Computed values

Compound & Space group & Case & Functional & Remark & Volume [Å³ per atom] & lab value \\
\hline
Cu$_2$CaO$_4$ & I4$_1$/a & -3% biaxial strain parallel to (001) & DFT-PBEsol & - & 10.4 & - \\
PtK$_2$C$_2$ & P$\bar{3}$m1 & - & DFT-PBE & - & 24.6 & - \\
Mn3AlC & Pm-3m & - & DFT-r2SCAN & - & 12.4 & - \\
PtB & P63/mmc & - & WC & - & 10.9 & volume = 9.91 Å³/atom (diffraction) \\
Li$_2$Si$_2$O$_5$ & I4$_1$/a & - & MACE-MPA-0 (machine-learned potential) & - & 15.4 & Li2Si2O5 (Ccc2): volume = 11.23 Å³/atom (293 K, diffraction) \\
InTi & P$\bar{6}$m2 & - & DFT-r2SCAN & doubtful & 20.1 & - \\
PbBa & Cmcm & +0.8% biaxial strain parallel to (001) & DFT-PBEsol & - & 40.7 & - \\
VWRu$_2$O$_8$ & Cmmm & - & DFT-r2SCAN & - & 10.4 & - \\
cubic ZrBaO$_3$ & Pm$\bar{3}$m & at 4.5 gigapascals & rigid-ion Morse (force field) & - & 14.4 & ZrBaO3 (Pm-3m) at ambient pressure: volume = 14.73 Å³/atom (diffraction) \\
Zr$_2$CN & R$\bar{3}$m & +1.5% biaxial strain parallel to (0001) & SevenNet-0 (machine-learned potential) & - & 13.0 & - \\
Pb$_2$ScSbO$_6$ & P4/mmm & +3.6% biaxial strain parallel to (100) & DFT-r2SCAN & - & 14.0 & - \\
Li & Fm-3m & - & DFT-PBE & doubtful: the k-mesh, or the interpolation on it, may be too coarse & 20.2 & volume = 21.35 Å³/atom (diffraction) \\
Co$_4$B$_3$ & C2/c & -0.5% [100] uniaxial strain & PET-OMat-S (machine-learned potential) & - & 8.3 & - \\
AgLaO$_3$ & Pm$\bar{3}$m & - & DFT-PBE & - & 13.8 & - \\
Re$_2$ScSiC & Cmcm & - & PET-OMat-S (machine-learned potential) & - & 15.1 & - \\
Cr$_2$LiNaF$_8$ & Immm & +2.4% biaxial strain parallel to (100) & DFT-PBEsol & - & 12.3 & - \\